MACE-MPA-0 (machine-learned potential) predicts that Li2PbNb2O7 (I4/mmm) (remark: without LO-TO splitting) has a top optical phonon of 762 cm-1. optB88-vdW predicts that GeBi3SbS7 (P3m1) has a hole mass (harmonic mean over directions) of 0.431 m_e. MACE-MPA-0 (machine-learned potential) gives PtNi3SiGe3 (No. 6) (+3% shear strain between [100] and [010]) an energy relative to the unstrained cell of 3.408 meV/atom and a shear stress of 2.566 GPa. Experiment gives unstrained Sb (R-3m) a volume of 30.14 Å³/atom (diffraction). GGA-PBEsol gives A7 Sb (+2.25% biaxial strain in the (0001) plane) a volume of 30 Å³/atom. PW91 predicts that titanium cobalt gold phosphide (Ti2CoAuP2) (No. 31) (on the lattice of Mn2CoAuP2) has a calculated band gap of 0.0 eV. GGA-PBEsol gives HfSi3C4 (No. 156) (at 6 GPa) a hole mass (harmonic mean over directions) of 0.348 m_e. MACE-MPA-0 (machine-learned potential) gives NaTi2CAs (P4mm) an energy of formation of -0.4 eV/atom. Experimentally, unstrained SnSe2 (CdI2 type, P-3m1) has a band gap of 1.03 eV (single crystal, 77 K, indirect, forbidden transitions, phonon energy ignored, optical absorption edge). r²SCAN predicts that tin selenide (SnSe2) (No. 122) (on the lattice of GeSe2) has a calculated band gap of 1.5 eV. GGA-PBEsol predicts that barium zirconium tin oxide (Ba2ZrSnO6) (No. 225) (+1.2% shear strain between [001] and [110]) has a static permittivity of 29. When Li2AgSn (F-43m) at ambient pressure is measured, the volume is 17.58 Å³/atom (diffraction). PBEsol+D3(BJ) gives Li2AgSn (F-43m) (at 5 GPa) a volume of 15 Å³/atom. As measured, In0.5Al0.5P (alloy, F-43m) has a smallest direct gap of 2.61 eV (film, 6e+17 carriers per cm³, p-type cladding layer in laser structure, photoreflectance). PBE0@PBE predicts that ordered In0.5Al0.5P (No. 115) (+1% uniaxial strain along [001], other dimensions held) has a calculated smallest direct gap of 3.130 eV. GGA-PBE predicts that θ-TaN (No. 187) has a lowest optical phonon at the zone centre (negative if imaginary) of 511.9 cm⁻¹.